At the optB88-vdW level, tetragonal Ba2HFCl2 (space group P-4m2, tetragonal) shows a mean electron effective mass of 0.64 electron masses. At the DFT-r2SCAN level, orthorhombic LiAg5 (space group Pmmm, orthorhombic) (lattice fixed to that of Ag5Cu) (remark: without LO-TO splitting) shows a highest zone-center phonon frequency of 335 cm⁻¹. According to DFT-HSE06, tetragonal Au5SiSb (space group P4/mmm, tetragonal) (remark: doubtful: it includes the strain energy of another functional's geometry) has a formation energy of 0.0 eV per atom. According to DFT (LDA), monoclinic AlIn2Sb3 (space group Cm, monoclinic) has a calculated band gap of 0.0 eV. At the v2-sregTM level, monoclinic Bi2Ba2O2S3 (space group C2/m, monoclinic) (under biaxial strain of -2.25% in the (100) plane, other dimensions fixed) shows a calculated band gap of 1.9 eV. According to DFT-r2SCAN, monoclinic SnSi2Ge3 (space group Cm, monoclinic) ((001) plane strained biaxially by -2%) (remark: without LO-TO splitting) has a highest zone-center phonon frequency of 483 cm⁻¹. According to rVV10, 1T-Gd2CCl2 has a net magnetic moment of 2.8 μB per atom. At the DFT-PBEsol level, orthorhombic Ir3Mn3Mo3Si2Ge (space group Imm2, orthorhombic) shows a bulk modulus of 260 GPa. According to DFT-HSE06, tetragonal LuYH4 (space group P4/mmm, tetragonal) (1/1 superlattice) has an elastic Debye temperature of 446.9 K. At the BLYP+D3(BJ) level, c-BN (under biaxial strain of +1% in the (111) plane, other dimensions fixed) shows an energy relative to the unstrained cell of 3.942 meV/atom and a mean in-plane stress, positive in tension of 10.18 GPa. At the DFT (LDA) level, trigonal Ga3CuNi2 (space group P-3m1, trigonal) shows a density of states within about 0.2 eV of the Fermi level of 0.288 states/eV per atom. At the SOGGA11 level, tetragonal InZrMg2 (space group P4/mmm, tetragonal) shows an elastic constant C13 of 30.01 GPa, an elastic constant C33 of 98.78 GPa, an elastic constant C44 of 45.85 GPa, a Poisson's ratio (Hill average) of 0.222, a longitudinal speed of sound in a polycrystal of 4.854 km/s and a transverse speed of sound in a polycrystal of 2.902 km/s. According to OFR2, cubic LaZn2Ca (space group Fm-3m, cubic) has a formation energy of -0.3 eV per atom. At the DFT-PBEsol level, cubic AlIn7P8 (space group F-43m, cubic) shows a bulk modulus of 69 GPa. At the AM05 level, rhombohedral PbGeSi6 (space group R3m, rhombohedral) shows a formation energy of 0.2 eV per atom. According to PET-MAD-S 1.6 (machine-learned potential), GaAlB3N5 (space group R3m) (at 5 GPa) has a volume of 8 Å³ per atom. According to PBEsol+D3, orthorhombic Zn2MgS2Te (space group Imm2, orthorhombic) (-1.6% [100] uniaxial strain) has a calculated band gap of 1.0 eV. According to Stillinger-Weber (force field), rhombohedral CdSe (space group R3m, rhombohedral) has a lowest optical phonon at the zone centre (negative if imaginary) of 34.72 cm⁻¹. According to GW (G₀W₀@PBEsol), post-perovskite SnCaO3 has a calculated smallest direct gap of 4.244 eV. At the MACE-MPA-0 (machine-learned potential) level, orthorhombic Cu2AgAsO4 (space group Pmn21, orthorhombic) shows a lowest optical phonon at the zone centre (negative if imaginary) of 45.61 cm⁻¹. At the DFT-PBEsol level, hexagonal W4C2SiGe (space group P-6m2, hexagonal) shows a bulk modulus of 257 GPa. At the DFT-r2SCAN level, CaHgO2 (space group P63/mmc) shows a hole mass (harmonic mean over directions) of 1.243 m_e. At the revTPSS level, orthorhombic TiSiO4 (space group Cmmm, orthorhombic) shows a hole mass (harmonic mean over directions) of 1.748 m_e. According to HSE06+D3(BJ), rhombohedral HgYNS (space group R-3m, rhombohedral) has a mean electron effective mass of 0.23 electron masses. According to HSEsol, tetragonal TaZrSi (space group I4/mmm, tetragonal) has a calculated band gap of 0.0 eV. At the vdW-DF-cx level, rhombohedral AgLi4Br5 (space group R3m, rhombohedral) shows a mean electron effective mass of 0.47 electron masses. When VBiO4 (I41/amd) is measured, the volume is 14.63 Å³/atom (diffraction). According to DFT-PBEsol, tetragonal zircon VBiO4 (space group I41/amd, tetragonal) has a volume of 14 Å³ per atom. At the DFT-PBEsol level, zinc-blende CdS (space group F-43m, cubic) (+1% [001] uniaxial strain) shows an energy relative to the unstrained cell of 0.196 meV/atom and a uniaxial stress, positive in tension of 0.265 GPa. At the PET-OMAD-S (machine-learned potential) level, trigonal TiScN (space group P3m1, trigonal) shows a volume of 14 Å³ per atom. According to DFT-r2SCAN, tetragonal Cu2PtHf (space group P4/mmm, tetragonal) has a density of states within about 0.2 eV of the Fermi level of 0.857 states/eV per atom. At the PET-MAD-S 1.6 (machine-learned potential) level, HfNbSn (space group I4/mmm) shows a volume of 21 Å³ per atom. At the DFT (LDA) level, Ga4AsBi3 (space group I-42m) (remark: doubtful: it includes the strain energy of another functional's geometry) shows a formation energy of 0.0 eV per atom.